Calculated properties

formula; symmetry; case; functional; remark; result; experiment
LaCrSe3; R-3; -; r²SCAN; -; maximum atom-resolved spin moment 3.109 μ_B; -
LiLuS2; No. 166; (0001) plane strained biaxially by -4.5%; GGA-PBEsol; -; V/N 18 Å^3/atom; -
Pt2NiGa; No. 123; -; PET-OMat-S (machine-learned potential); -; bulk modulus K 196 GPa; -
HfMn2As2; No. 139; (110) plane strained biaxially by -0.5%; MS1; -; DOS near E_F (about ±0.2 eV) 0.694 states/eV per atom; -
Hf2MnCo3; No. 166; under biaxial strain of -1.5% in the (0001) plane, other dimensions fixed; GGA-PBEsol; doubtful; "magnetocrystalline anisotropy energy (positive for an easy axis) -0.221 meV atom⁻¹; K_MCA (> 0 for an easy axis) -2.772 MJ/m³"; -
B2 PdAl; Pm-3m; +1.6% biaxial strain in the (001) plane; LAK; doubtful: the k-mesh, or the interpolation on it, may be too coarse; "total energy per atom referenced to zero strain 1.492 meV atom⁻¹; average in-plane stress (tensile positive) 1.612 GPa"; -
BiFe2AlO6; No. 123; -; optPBE-vdW; -; formation energy per atom -1.2 eV per atom; -
Hf6VSb2; P-62m; at 6 GPa; r²SCAN; -; "a-axis lattice constant 7.575 angstrom; lattice constant c 3.638 angstrom; theoretical density 12.54 g/cc; average nearest-neighbor distance 2.786 angstrom; shortest Hf–X distance (X in the first shell) 2.590 angstrom; longest Hf–X distance (X = first-shell neighbor) 3.638 angstrom"; -
AgCuNiSn; No. 47; -; r²SCAN; -; "theoretical density 9.686 g/cc; average nearest-neighbor distance 2.663 angstrom; a-axis lattice constant 3.469 angstrom; lattice parameter b 4.040 angstrom; lattice constant c 4.266 angstrom; mean bond length between the Ni site and its 12 nearest neighbours 2.783 angstrom"; -
BaAg2SiS3Se; P21; -; r²SCAN; -; "hole conductivity effective mass (directional harmonic mean) 0.515 mₑ; energy relative to the ordered Cm structure 0.052 meV atom⁻¹"; -
rock-salt KBr; Fm-3m; -1.5% uniaxial strain along [111]; r²SCAN; -; V/N 36 Å^3/atom; unstrained KBr (Fm-3m): volume = 35.94 Å³/atom (diffraction)
Bi2SO5; No. 8; at a pressure of 5 GPa; HSE06; -; theoretical smallest direct gap 4.270 eV; -